First-principles data

r2SCAN+rVV10 predicts that CsMn4AsTe3 [Amm2] has a cell volume per atom of 33.0 A^3/atom.

r2SCAN+rVV10 gives Mo5P3 [P63/mcm] a cell volume per atom of 13.8 A^3/atom.

r2SCAN gives Lu2NiIn2Sn4 [Cmmm] a cell volume per atom of 23.2 A^3/atom.

r2SCAN predicts that Zr3FeCo2N [Fd-3m] has a cell volume per atom of 14.6 A^3/atom.

r2SCAN predicts that CaCdVO3Te [P21/m] has a cell volume per atom of 20.3 A^3/atom.

r2SCAN gives CuAlS2 [P-42m] a cell volume per atom of 20.4 A^3/atom. Measurements on CuAlS2 (I-42d) find a volume of 18.38 Å³/atom (diffraction).

r2SCAN gives Ni2NbSi [Pmn21] a cell volume per atom of 12.6 A^3/atom.

PBEsol gives WNiP [P-62m] a cell volume per atom of 12.1 A^3/atom.

r2SCAN gives MgZnBeO3 [P6322] a cell volume per atom of 9.1 A^3/atom.

r2SCAN gives Mg3Ta2N4 [C2/m] a cell volume per atom of 11.5 A^3/atom.

r2SCAN gives Sr2CaPbO [P4/mmm] a cell volume per atom of 26.0 A^3/atom.

r2SCAN+U+rVV10 predicts that Fe3(OH)9·H2O [R3] has a cell volume per atom of 8.6 A^3/atom.

r2SCAN predicts that ordered Hf0.5Zr1.5Re3Zn [P3m1] has a cell volume per atom of 16.9 A^3/atom.

r2SCAN gives Co2Zr2TaN5 [P-3m1] a cell volume per atom of 12.9 A^3/atom.

r2SCAN+U gives Cd2VSbO6 [P21/c] a cell volume per atom of 11.5 A^3/atom.

r2SCAN predicts that FeBe4Al [F-43m] has a cell volume per atom of 9.1 A^3/atom.

r2SCAN predicts that YCoNi4 [F-43m] has a cell volume per atom of 13.2 A^3/atom.

r2SCAN predicts that Sr3ZrSe5 [C2/m] has a cell volume per atom of 31.3 A^3/atom.

r2SCAN+rVV10 predicts that MgSO3·5H2O [P1] has a cell volume per atom of 8.6 A^3/atom.

r2SCAN+rVV10 gives ZrNO4 [P-1] a cell volume per atom of 12.4 A^3/atom.

r2SCAN gives Ti3C [P63/mcm] a cell volume per atom of 14.7 A^3/atom.

r2SCAN+U gives FeIn2Al2O6N [P63mc] a cell volume per atom of 11.1 A^3/atom.

r2SCAN gives VZn3 [Pm-3m] (NSP calculation) a cell volume per atom of 13.5 A^3/atom. Experiment gives VZn3 (Pm-3m) a volume of 14.24 Å³/atom (diffraction).

r2SCAN predicts that Rb4LiInSn3 [Cc] has a cell volume per atom of 40.5 A^3/atom.